When tetragonal SrAl2TiO6 (P4/mmm) is calculated with GGA-PBE, the directional harmonic mean hole mass ⟨1/mh*⟩⁻¹ is 0.633 m_0.
When monoclinic Ta3NbO10 (Pm) (+0.5% strain applied along the [010] axis) is calculated with MACE-MPA-0 (machine-learned potential) (remark: doubtful), the mean atomic volume is 14.3 Å³/atom.
When zinc-blende gallium bismide (F-43m) is calculated with PBE+D3(BJ), the mean atomic volume is 32.6 Å³/atom.
We ran GGA-PBE on trigonal magnesium germanium nitride (P3m1) and found that its Hill shear modulus is 69.71 GPa, its VRH Young's modulus is 176.8 GPa, its elastic constant C11 is 234.7 GPa, its elastic constant C12 is 88.47 GPa, its elastic constant C13 is 58.95 GPa and its elastic constant C33 is 262.8 GPa.
We ran GGA-PBEsol on 4H-ZnS (P63mc) (+0.75% biaxial strain in the (0001) plane) and found that its a-axis length is 3.815 angstrom, its c is 12.34 angstrom, its density ρ is 4.162 g/cm^3, its mean NN distance is 2.325 angstrom, its minimum first-shell distance around Zn is 2.322 angstrom and its longest Zn–neighbour distance in the first coordination sphere is 2.330 angstrom. Experiment gives unstrained ZnS (4H, P63mc) a = 3.81, c = 12.46 Å. Experiment gives unstrained ZnS (phase not stated) a density of 4 g/cm³ (pigment).
We ran GGA-PBEsol on Mg6S5Se (P3m1) and found that its a-axis length is 4.037 angstrom, its c is 19.65 angstrom, its density ρ is 2.306 g/cm^3, its mean NN distance is 2.454 angstrom, its minimum first-shell distance around Se is 2.523 angstrom and its longest Se–neighbour distance in the first coordination sphere is 2.573 angstrom.
When C1b MnPtSb is calculated with CHGNet 0.3.0 (machine-learned potential), the mean atomic volume is 20.4 Å³/atom. Experiment gives it a volume of 19.96 Å³/atom (diffraction).
When SnHfSi2O8 (Imm2) (+1.6% biaxial strain in the (001) plane, other dimensions held) is calculated with r²SCAN, the mean NN distance is 1.817 angstrom, the minimum first-shell distance around Hf is 2.047 angstrom and the longest Hf–neighbour distance in the first coordination sphere is 2.065 angstrom.
When trigonal HfW2CN2 (P-3m1) is calculated with GGA-PBEsol, the ΔEf is -0.59 eV/atom.
We ran GGA-PBEsol on tetragonal yttrium nickel borocarbide (I4/mmm) (biaxially strained by +2% in the (001) plane, cell otherwise fixed) and found that its N(E) within ~0.2 eV of EF is 0.495 states/eV per atom.
When CSi3 (P3m1) is calculated with LAK, the N(E) within ~0.2 eV of EF is 0.173 states/eV per atom and the ⟨vF⟩ is 5.051 10⁵ m/s.
When C (Ia-3) is calculated with GGA-PBE, the density ρ is 3.557 g/cm^3, the mean NN distance is 1.456 angstrom, the a-axis length is 4.477 angstrom and the average C-site bond length (4 nearest neighbors) is 1.587 angstrom. In experiments on C (phase not stated), the density is 3.5 g/cm³ (293 K, higher of two allotrope values).
When cubic NaK3S2 (Fd-3m) is calculated with PW91 (remark: doubtful: it includes the strain energy of another functional's geometry), the ΔEf is -0.88 eV/atom.
We ran GGA-PBEsol on trigonal InGa4AlN6 (P3m1) (-3% strain applied along the [0001] axis) and found that its a-axis length is 3.245 angstrom, its c is 15.36 angstrom, its density ρ is 5.985 g/cm^3, its mean NN distance is 1.925 angstrom, its minimum first-shell distance around Al is 1.868 angstrom and its longest Al–neighbour distance in the first coordination sphere is 1.942 angstrom.
We ran rigid-ion Morse (force field) on pyrite-type germanium(IV) oxide and found that its mean atomic volume is 8.9 Å³/atom. As measured, GeO2 (P42/mnm) has a volume of 9.22 Å³/atom (diffraction).
When purple plague (gold dialuminide) (Fm-3m) (at the lattice parameters of AuGa2) is calculated with GGA-PBE, the N(E) within ~0.2 eV of EF is 0.310 states/eV per atom and the ⟨vF⟩ is 10.84 10⁵ m/s.
When Sc3Ga3AlN7 (Cm) is calculated with PET-MAD-S 1.6 (machine-learned potential), the minimum optical phonon frequency ω_min at the Γ point (imaginary modes negative) is 82.31 cm⁻¹.
When GaAl2N3 (Cmc21) is calculated with B3LYP, the computed lowest direct bandgap is 5.093 eV. Measurements on GaAl2N3 (alloy, P63mc) find a band gap of 4.87 eV (film, optical transmittance and reflectance).
We ran r²SCAN on L10 NiFe (P4/mmm) (under uniaxial strain of +3% in the [001] direction, other dimensions fixed) and found that its N(E) within ~0.2 eV of EF is 0.627 states/eV per atom, its ⟨vF⟩ is 4.952 10⁵ m/s, its DOS spin polarization near EF is -52.79 %, its maximum spin magnetic moment on a single atom is 2.941 μ_B, its strain energy is 8.021 meV atom⁻¹ and its uniaxial stress (tension positive) is 8.212 GPa. Experimentally, unstrained Fe0.5Ni0.5 (alloy, Fm-3m) has an ordered moment of 2.6 μB (for Fe, neutron diffraction and magnetometry).
When trigonal Sc2AlN3 (P-3m1) (+1% strain applied along the [11-20] axis) is calculated with GGA-PBEsol, the strain energy is 1.155 meV atom⁻¹ and the uniaxial stress (tension positive) is 3.754 GPa.
We ran GGA-PBEsol on CsCl-type MgAg (biaxially strained by +1.5% in the (111) plane, cell otherwise fixed) and found that its minimum optical phonon frequency ω_min at the Γ point (imaginary modes negative) is 193.1 cm⁻¹.
We ran TPSS on CePO4 (P6222) and found that its maximum spin magnetic moment on a single atom is 0.973 μ_B.
When tetragonal In2AgCuCl8 (P-4) is calculated with HSEsol, the computed lowest direct bandgap is 2.934 eV.
We ran rev-vdW-DF2 on hcp strontium (P6_3/mmc) (remark: doubtful) and found that its ⟨vF⟩ is 3.018 10⁵ m/s.
We ran r²SCAN on monoclinic HfZr2TiSi4 (Pm) ((001) in-plane biaxial strain of -1%) and found that its mean atomic volume is 16.5 Å³/atom.
When TaNbMo4P6 (Cm) (-1.5% biaxial strain in the (100) plane) is calculated with PET-OMAD-S (machine-learned potential), the mean atomic volume is 14.3 Å³/atom.
We ran r²SCAN on monoclinic InGaAlAs3 (Cm) and found that its electron band mass is 0.07 m_0.
We ran vdW-DF-cx on FeCo3PtNi3 (P-4m2) and found that its ΔEf is -0.03 eV/atom.
We ran HSE03 on cubic Ba2ZrTiO6 (Fm-3m) ((001) in-plane biaxial strain of +1%) and found that its computed Eg is 3.59 eV. In the lab, unstrained Ba2ZrTiO6 (alloy, Pm-3m) shows a band gap of 3.3 eV (diffuse reflectance).
When trigonal In3GaAl2As6 (P3m1) (at the lattice parameters of In3GaAl2P6) is calculated with GGA-PBE, the computed lowest direct bandgap is 0.412 eV.
We ran PBE+U on orthorhombic EuRu2CP (Cmcm) and found that its maximum spin magnetic moment on a single atom is 6.620 μ_B.
When monoclinic zinc pyroarsenate (C2/m) is calculated with PBE+D3, the computed lowest direct bandgap is 2.361 eV.